Computed values

Zr$_4$C$_3$N in R$\bar{3}$m, no. 166, under biaxial strain of -1.6% in the (10$\bar{1}$0) plane by GGA-PBE → V/N 12.6 Å³/atom
chalcopyrite BeSiN2 in I-42d by GGA-PBEsol → V/N 8.3 Å³/atom; vs experimental value: BeSiN2 (Pna21): volume = 8.36 Å³/atom (diffraction)
YNbO$_4$ in P2/c, no. 13, under biaxial strain of +2% in the (010) plane by GGA-PBEsol → V/N 12.3 Å³/atom; vs experimental value: unstrained YNbO4 (C2/c): volume = 12.22 Å³/atom (diffraction)
Ba$_2$ZrTiO$_6$ in P4/mmm, no. 123, -0.8% [110] uniaxial strain by rigid-ion Morse (force field) → V/N 13.8 Å³/atom
TaNbAsP in Imm2, no. 44, -0.8% [010] uniaxial strain by PET-OMat-S (machine-learned potential) → V/N 16.8 Å³/atom
In2Ga2AlP5 in R3m by GFN1-xTB (tight binding) → V/N 23.5 Å³/atom
TiCu in P-6m2 by EAM (force field) (remark: doubtful: it relaxed to a cell whose proportions differ from the given one's by over 8%) → V/N 15.1 Å³/atom; vs experimental value: TiCu (P4/mmm): volume = 14.08 Å³/atom (diffraction)
WTiSSe$_3$ in P3m1, no. 156 by PBE+D3(BJ) → V/N 19.7 Å³/atom
NbN in P63mc by MACE-MPA-0 (machine-learned potential) → V/N 13.0 Å³/atom; vs experimental value: NbN (Fm-3m): volume = 10.50 Å³/atom (diffraction)
MgCdS2 in R-3m, at 8 GPa by PET-OMAD-S (machine-learned potential) → V/N 17.1 Å³/atom
Fe$_2$Co$_3$PtNi$_6$ in Pm, no. 6, under biaxial strain of -2% in the (010) plane by GGA-PBEsol → V/N 10.8 Å³/atom
GeS in R3m, no. 160 by GGA-PBE → V/N 21.1 Å³/atom; vs experimental value: GeS (Pnma): volume = 20.48 Å³/atom (diffraction)